According to DFT-LDA, a nanosheet of Bi1 Mn1 Sb1 Te4 in R3m (1 layer thick) has a heat of formation of -0.06 eV per atom.
At the GGA-PBE level, C4 Nb3 Ta1 in Pm3̄m shows a heat of formation of -0.62 eV per atom.
According to PET-MAD-S 1.6 (machine-learned potential), Ca1 Cl1 H1 in P6₃/mmc has a heat of formation of -1.68 eV per atom. Experiment gives Ca1 Cl1 H1 (P4/nmm) a formation enthalpy of -504.2 kJ/mol (at 298 K).
At the PET-OMAD-S (machine-learned potential) level, Ge1 Sn1 in P6₃/mmc shows a heat of formation of 0.15 eV per atom.
At the DFT-LDA level, NbWTe4 in Cm (remark: doubtful: it includes the strain energy of another functional's geometry) shows a heat of formation of -0.27 eV per atom.
According to PBE+D3(BJ), Br1 Cl1 N2 Zr2 in R3m has a heat of formation of -1.89 eV per atom.
According to GGA-PBE, Ge3 Pt4 Si1 in Pm (remark: doubtful: it includes the strain energy of another functional's geometry) has a heat of formation of -0.45 eV per atom.
At the GGA-PBEsol level, Ge4 Hf1 Ni4 Pd2 V1 in I4mm shows a heat of formation of -0.42 eV per atom.
At the PET-OMat-S+D3(BJ) (machine-learned potential) level, Hf1 Pt2 S1 Se5 in Cm shows a heat of formation of -0.70 eV per atom.
According to DFT-LDA, Br4 Zr1 in P2/c has a heat of formation of -1.82 eV per atom. In experiments on Br4 Zr1 (Pa-3), the formation enthalpy is -760.7 kJ/mol, or -1.577 eV/atom (single crystal, 298.15 K, solution calorimetry).
At the GGA-PBE level, a nanosheet of Cd1 Cl4 Mg1 shows a heat of formation of -1.50 eV per atom.
According to r²SCAN, Al8 In2 P5 Sb5 in Cm has a heat of formation of -0.39 eV per atom.
At the DFT-LDA level, Hf2TiVN4 in Cmmm (remark: doubtful: it includes the strain energy of another functional's geometry) shows a heat of formation of -1.93 eV per atom.
According to DFT-LDA, orthorhombic NiGe has a heat of formation of -0.39 eV per atom.
According to SevenNet-0 (machine-learned potential), Hf1 N6 Nb1 Ta4 in Cm has a heat of formation of -1.17 eV per atom.
According to DFT-LDA, O1 S1 Ti2 in Imm2 (remark: doubtful: it includes the strain energy of another functional's geometry) has a heat of formation of -2.10 eV per atom.
According to GGA-PBEsol, Ba2 Ca1 O6 W1 in I4/m has a heat of formation of -2.90 eV per atom.
At the PBE+D4 level, LaCu2 in P6/mmm (remark: doubtful: it includes the strain energy of another functional's geometry) shows a heat of formation of -0.13 eV per atom.
According to SevenNet-0 (machine-learned potential), Bi3 Ga1 O6 in R3 has a heat of formation of -1.34 eV per atom.
According to DFT-LDA, Bi1 Cu4 S8 Sb3 in Pm (remark: doubtful: it includes the strain energy of another functional's geometry) has a heat of formation of -0.36 eV per atom.
According to GGA-PBE, Mo2 N2 Ru1 Ti1 in Imm2 (remark: doubtful: it includes the strain energy of another functional's geometry) has a heat of formation of -0.44 eV per atom.
At the GGA-PBEsol level, Al7 Ga1 in Fm3̄m shows a heat of formation of 0.00 eV per atom.
According to rev-vdW-DF2, Mo1 Re1 S3 Se1 in Pm has a heat of formation of -0.67 eV per atom.
According to r²SCAN, body-centered tetragonal ZnO has a heat of formation of -1.60 eV per atom. As measured, ZnO (wurtzite, P63mc) has a formation enthalpy of -83.17 kcal/mol.
According to GGA-PBEsol, Nb1 O4 Y1 in P2/c has a heat of formation of -3.28 eV per atom.
At the PET-OMat-S (machine-learned potential) level, B2 CoAl in Pm3̄m shows a heat of formation of -0.61 eV per atom. As measured, it has a formation enthalpy of -113 kJ/mol.
At the PET-OMat-S (machine-learned potential) level, Fe4 Mn3 Pt1 in P4/mmm shows a heat of formation of 0.07 eV per atom.
According to GGA-PBEsol, LaPtIn in P-62m has a heat of formation of -0.98 eV per atom.
At the GGA-PBEsol level, As3 Mo2 P1 in Cm shows a heat of formation of -0.39 eV per atom.
According to PBE+D3(BJ), Au1 K2 P1 in Cmcm has a heat of formation of -0.50 eV per atom.
According to r2SCAN+D3(BJ), a nanosheet of Bi2 S3 Sb2 Te3 in Cm (1 layer thick) (remark: doubtful: it includes the strain energy of another functional's geometry) has a heat of formation of -0.19 eV per atom.
According to r²SCAN, a sheet of CrBr3 (remark: doubtful: it includes the strain energy of another functional's geometry) has a heat of formation of -1.20 eV per atom.